* orthorhombic Co2Ge2Sn5Y3 (Cmmm): PBE a 4.625 angstrom, unit cell dimension b 26.70 angstrom, c 4.258 angstrom
* diarsenic triselenide, freestanding sheet, uniaxial strain εxx = -1.2%, x ∥ shortest lattice vector: HSE06+D3(BJ) calculated band gap 1.4 eV
* InB5N4As2 (Cm): rev-vdW-DF2 (remark: doubtful: the cell's symmetry or starting geometry may have kept it from a lower structure) mean atomic volume 14 Å³/atom
* orthorhombic As2In3P (Imm2): PBEsol mass density 5.331 g/cm^3, average nearest-neighbor distance 2.579 angstrom, a 4.256 angstrom, unit cell dimension b 12.77 angstrom, c 6.018 angstrom, mean In-site bond distance (CN = 4) 2.607 angstrom
* ordered HfSnS1.5Se2.5, freestanding sheet: PBE (remark: doubtful) electron affinity χ 5.1 eV
* orthorhombic lithium manganese(II) phosphate (Pnma), +1.5% strain applied along the [001] axis: PBEsol (remark: not the ground state) harmonic mean of the directional hole effective masses 3.050 m0, maximum local spin moment 4.504 Bohr magnetons, energy difference ΔE with respect to the unstrained lattice 0.877 meV/atom, axial stress under uniaxial loading (tensile positive) 2.086 GPa; vs experiment: unstrained LiMnPO4 (Pnma): ordered moment 4.29 μB (for Mn)
* orthorhombic GeHfSiTa (Pmmm): PET-OMAD-S (machine-learned potential) formation enthalpy -0.4 eV per atom
* rhombohedral CoMo (R-3m), under biaxial strain of +1.5% in the (0001) plane: PBE electronic density of states near the Fermi level (within about 0.4 eV) 1.167 states/eV per atom, maximum local spin moment 1.014 Bohr magnetons, energy difference ΔE with respect to the unstrained lattice 9.478 meV/atom, mean biaxial stress (tension positive) 6.986 GPa
* rhombohedral C3Ti4 (R-3m), under biaxial strain of -1.5% in the (10-10) plane: PBEsol a 3.556 angstrom, c 23.86 angstrom, mass density 4.416 g/cm^3, average nearest-neighbor distance 2.055 angstrom, shortest bond length from C to its first coordination sphere 2.029 angstrom, maximum first-shell bond length around carbon 2.247 angstrom
* orthorhombic ordered Ba0.5Ca0.5AgSi (Pmm2): RPBE (remark: doubtful: it relaxed to a cell whose proportions differ from the given one's by over 8%) electronic density of states near the Fermi level (within about 0.2 eV) 0.532 states/eV per atom
* orthorhombic HfSe4V (Cmmm): PBEsol electronic density of states near the Fermi level (within about 0.2 eV) 0.652 states/eV per atom, spin polarisation near the Fermi level 82.38 %, maximum local spin moment 1.290 Bohr magnetons
* monoclinic Ag7AuBiIn (Pm): PBEsol mass density 11.00 g/cm^3, average nearest-neighbor distance 2.857 angstrom, a 4.125 angstrom, unit cell dimension b 3.919 angstrom, c 12.09 angstrom, ∠(a, c) of the conventional cell 99.71 deg
* HgSTe4 (Pmmn), at 6 GPa: r2SCAN mass density 7.812 g/cm^3, average nearest-neighbor distance 2.750 angstrom, shortest bond length from Hg to its first coordination sphere 2.854 angstrom, maximum first-shell bond length around mercury 3.051 angstrom, change in cell volume -20.41 %
* cubic barium metatitanate (Pm-3m): PW91 mean atomic volume 13 Å³/atom; vs experiment: volume 12.87 Å³/atom (diffraction)
* monoclinic ordered K3Ta0.5Nb0.5Se8 (C2), under biaxial strain of +1% in the (001) plane: HSE06@PBE calculated band gap 1.6 eV
* orthorhombic yttrium orthotantalate (Pmn2_1): LDA (remark: doubtful: it includes the strain energy of another functional's geometry) formation enthalpy -3.4 eV per atom; vs experiment: YTaO4 (M' monoclinic, P2/c): formation enthalpy -2067 kJ/mol (powder, 298 K, oxide melt solution calorimetry with literature oxide enthalpies)